First-principles data

## Cs2PdF6 (space group Fm-3m)
DFT (r2SCAN) results
formation energy from the elements: -2.36 eV per atom

## CdO (space group P4_2/mnm)
hybrid DFT (HSE06) results
formation energy from the elements: -1.00 eV per atom
experimental value: CdO (fcc, Fm-3m): formation enthalpy = -258.2 kJ/mol (298 K)

## AlI3 (space group P21/c)
r²SCAN+rVV10 results
formation energy from the elements: -0.73 eV per atom
experimental value: formation enthalpy = -313.8 kJ/mol (298 K)

## ThBiPo (space group P4/nmm)
r²SCAN+rVV10 results
formation energy from the elements: -0.90 eV per atom

## MgHf (space group P4/nmm)
DFT (r2SCAN) results
formation energy from the elements: -0.01 eV per atom

## LuAsO4 (space group Cmcm)
DFT (PBE) results
formation energy from the elements: -2.25 eV per atom

## LiMg2Pt (space group Fm-3m)
DFT (r2SCAN) results
formation energy from the elements: -0.65 eV per atom

## TlPbSeF (space group R3m)
rev-vdW-DF2 results
formation energy from the elements: -1.14 eV per atom

## AuCu3-type LaTl3
DFT (r2SCAN) results
formation energy from the elements: -0.43 eV per atom
experimental value: formation enthalpy = -181 kJ/mol, or -0.468 eV/atom (AuCu3 type, 298 K, calorimetry)

## Sc2In3 (space group P4/m)
DFT-LDA results
formation energy from the elements: -0.49 eV per atom

## NaIO2F2 (space group Cmcm)
r²SCAN+rVV10 results
formation energy from the elements: -1.55 eV per atom
experimental value: formation enthalpy = -848.7 kJ/mol (298 K, solution calorimetry)

## PbInNbS2 (space group R3m)
DFT (PBEsol) results
formation energy from the elements: -0.76 eV per atom

## SrHfP2 (space group R-3m)
DFT (r2SCAN) results
formation energy from the elements: -1.42 eV per atom

## LiAcBi2Te (space group P4/nmm)
DFT-LDA results
formation energy from the elements: -0.91 eV per atom

## KNaSe (space group Pnma)
r²SCAN+rVV10 results
formation energy from the elements: -1.32 eV per atom

## ThBeSi (space group P6_3/mmc)
DFT (r2SCAN) results
formation energy from the elements: -0.69 eV per atom

## BiGeVO6 (space group P312)
r²SCAN+rVV10 results
formation energy from the elements: -2.00 eV per atom

## Sr2LaH7 (space group Immm)
r²SCAN+rVV10 results
formation energy from the elements: -0.66 eV per atom

## CsCd2As2 (space group I4/mmm)
DFT (PBEsol) results
formation energy from the elements: -0.26 eV per atom

## CsTh2Te6 (space group Amm2)
r²SCAN+rVV10 results
formation energy from the elements: -1.31 eV per atom

## RbPb2IO6 (space group R3)
r²SCAN+rVV10 results
formation energy from the elements: -1.08 eV per atom

## UMoB2 (space group Pnma)
DFT (r2SCAN) results
formation energy from the elements: -0.38 eV per atom

## Rb3AuBi4 (space group P-4m2)
DFT (PBE) results
formation energy from the elements: -0.25 eV per atom

## LaAcO2Te (space group Cmmm)
DFT (r2SCAN) results
formation energy from the elements: -3.29 eV per atom

## LaAlGeSe4 (space group Ama2)
DFT (r2SCAN) results
formation energy from the elements: -1.25 eV per atom

## Bi3CdO5I (space group P-1)
r²SCAN+D4 results
formation energy from the elements: -1.22 eV per atom

## NaYZnSe3 (space group Cmcm)
r²SCAN+rVV10 results
formation energy from the elements: -1.53 eV per atom

## CaMn2Bi2 (space group P-3m1)
r²SCAN+rVV10 results
formation energy from the elements: -0.41 eV per atom

## TiNiSiH (space group P-6m2)
DFT (PBEsol) results
formation energy from the elements: -0.61 eV per atom

## W3SiP2 (space group P-62m)
DFT (r2SCAN) results
formation energy from the elements: -0.32 eV per atom

## MoTc3Al2B4 (space group Pmm2)
DFT (r2SCAN) results
formation energy from the elements: -0.31 eV per atom

## MgScS2 (space group R-3m)
DFT (r2SCAN) results
formation energy from the elements: -1.82 eV per atom